First-principles data

Q: What does PBEsol give for As2 Ga3 N1 (space group Cmc21)?
A: The mass density is 5.719 g/cm3, the mean NN distance is 2.130 Å, the a is 11.18 Å, the unit-cell edge length b is 6.402 Å, the unit-cell parameter c is 6.055 Å and the mean bond length at the N site for 4-fold coordination is 1.985 Å.

Task: estimate the HSE06@PBE result for the (10-10) Al3 As2 Ga3 P1 Sb3 surface (space group P31m) (slab thickness = 12.5 Å).
Answer: electron affinity (EA) 3.85 eV

Task: estimate the rSCAN result for Nb substituting for Mo (NbMo) (next to 6 Se) in ordered MoS0.5Se1.5 (space group P3m1) (with 25% niobium) (remark: doubtful).
Answer: total magnetic moment per cell 0.459 μ_B and maximum local spin moment 0.267 μ_B

Task: estimate the PBEsol result for the (100) Hf1 O2 surface (space group P42/nmc) (slab thickness = 8.9 Å).
Answer: surface energy per unit area 1.65 J/m2

Q: What does PBE give for the (110) Heusler Ni2MnSn surface (space group Fm-3m) (slab thickness = 4.3 Å)?
A: The surface energy per unit area is 1.24 J/m2.

Task: estimate the LDA result for the (110) surface of gupeiite (Fe3Si) (slab thickness = 9.9 Å).
Answer: magnetic moment per atom 1.32 μB per atom

Q: What does PET-OMat-S (machine-learned potential) give for W substituting for Nb (WNb) in ordered Ta0.5Nb0.5C (space group R-3m) (substituted fraction x = 1/7)?
A: The substitution energy is 1.56 eV.

Q: What does r2SCAN+D3(BJ)-ATM give for In4 S2 Se1 Te1 (space group P3m1)?
A: The cell volume per atom is 29.6 Å^3/atom.

Task: estimate the MACE-MPA-0+D3(BJ) (machine-learned potential) result for the (11-20) Hg1 S1 Se1 Zn1 surface (space group R3m) (slab thickness = 4.1 Å).
Answer: surface energy per unit area 0.38 J/m2

Q: What does r²SCAN give for the (110) surface of Ti2CuAl (space group Pmmm) (9.2 Å film)?
A: The work function is 4.35 eV.

Q: What does PBE+D3(BJ) give for a sheet of MgSn3O4 (space group I4mm) (2 layers)?
A: The electron band mass is 0.77 m_e.

Task: estimate the PBE result for Ti5C2N3 (space group I4/mmm).
Answer: average DOS within approximately ±0.4 eV of the Fermi level 0.346 states/eV per atom

Q: What does r²SCAN give for a neutral N monovacancy (VN) in C1 N1 Nb1 Zr1 (space group P4/mmm) (32-site supercell)?
A: The average displacement of first-nearest-neighbor atoms away from the defect site is 0.052 Å and the displacement d_max of the most displaced host atom is 0.071 Å.

Task: estimate the PBE result for Sc3In3AlGaN8 (space group Cm).
Answer: E_form -0.90 eV atom⁻¹

Task: estimate the PBE result for the (110) zinc-blende Si0.5Ge0.5 surface (H-terminated 15.8 Å slab).
Answer: electron affinity (EA) 3.53 eV

Task: estimate the PBE result for Ni3In2Bi2 (space group C2/m) (remark: without LO-TO splitting).
Answer: highest Γ-point phonon frequency 201 cm⁻¹

Task: estimate the PBE result for Fe1 Mn1 Ni1 (space group I4mm).
Answer: a 2.501 Å and unit-cell parameter c 10.77 Å

Q: What does LDA give for a two-dimensional (2D) nanosheet of Al1 Se2 Te2 V1 (space group Pm) (1-layer) (remark: doubtful)?
A: The work function is 5.36 eV.

Task: estimate the MACE-MPA-0+D3(BJ) (machine-learned potential) result for Ga substituting for Si (site 2 of 2) in alpha-Si3N4 (space group P31c) (1 in 12).
Answer: substitution energy 2.98 eV

Q: What does PBEsol give for the (11-20) Cu1 In1 S1 Se1 surface (space group P3m1) (slab thickness = 8.0 Å)?
A: The electron affinity (EA) is 4.57 eV.

Q: What does LDA give for P substituting for O (PO) (4-fold site) in Nb1 O3 Sr1 (space group C2/m) (substituted fraction x = 1/18)?
A: The a is 7.952 Å, the unit-cell edge length b is 8.307 Å, the unit-cell parameter c is 3.978 Å, the average distance from the impurity site to the 2 nearest atoms is 2.258 Å and the ΔV/V (per-atom volumes) is 4.621 %.

Q: What does PW91 give for the (10-10) Hf1 N1 surface (space group P63/mmc) (slab thickness = 5.4 Å)?
A: The calculated electronic band gap is 0.00 eV.
Experimentally, bulk Hf1 N1 (Fm-3m) has a band gap of 0 eV (a metal, no gap).

Q: What does PBEsol give for ordered Zr0.2Ti0.8N (space group I4/m)?
A: The average DOS within approximately ±0.2 eV of the Fermi level is 0.407 states/eV per atom.

Q: What does revPBE give for O2 Ti1 (space group P3221) (remark: doubtful: it includes the strain energy of another functional's geometry)?
A: The E_form is -2.95 eV atom⁻¹.
Experimentally, O2 Ti1 (P42/mnm) has a formation enthalpy of -943.9 kJ/mol, or -3.261 eV/atom (298 K, CODATA review of thermochemical data).

Q: What does rSCAN give for a neutral Y-on-Sc antisite defect (YSc) (site 2 of 3) in N6 Sc5 Y1 (space group P2/m) (supercell size: 24 atoms, reference: pure elements) (remark: doubtful: it includes the strain energy of another functional's geometry)?
A: The formation enthalpy is 0.91 eV.

Q: What does PBEsol give for ordered Hf0.5Ti0.5N (space group P-6m2)?
A: The average DOS within approximately ±0.2 eV of the Fermi level is 0.267 states/eV per atom, the ⟨vF⟩ is 4.250 10⁵ m/s, the modulus of rigidity (Hill average) is 159.7 GPa, the Young's modulus (Voigt–Reuss–Hill average) is 402.7 GPa, the single-crystal elastic constant C11 is 543.5 GPa and the single-crystal elastic constant C12 is 155.7 GPa.

Task: estimate the PBEsol result for the (110) Mo3 Ta2 W2 surface (space group C2/m) (slab thickness = 4.4 Å).
Answer: surface energy per unit area 3.38 J/m2

Q: What does PBE+D4 give for ordered Cs0.5Rb0.5I (space group R-3m)?
A: The hole effective mass mh* harmonically averaged over directions is 1.287 m_e.

Task: estimate the HSE06@PBE result for Al2TaNbN4O2 (space group P1).
Answer: calculated largest gap near EF 4.388 eV and calculated highest occupied to lowest unoccupied eigenvalue gap 4.388 eV

Task: estimate the PBE result for P substituting for O (PO) (next to 2 Nb) in Nb1 O5 Ta1 (space group P2/m) (substituted fraction x = 1/20).
Answer: substitution energy 6.78 eV

Q: What does PBEsol give for the (110) surface of Pb2SSe (space group P4mm) (15.3 Å film)?
A: The ionization potential is 4.38 eV.

Task: estimate the vdW-DF-C09 result for a two-dimensional (2D) nanosheet of Bi4 Ge1 Sn1 Te8 (space group C2/m) (2L).
Answer: electron affinity (EA) 4.39 eV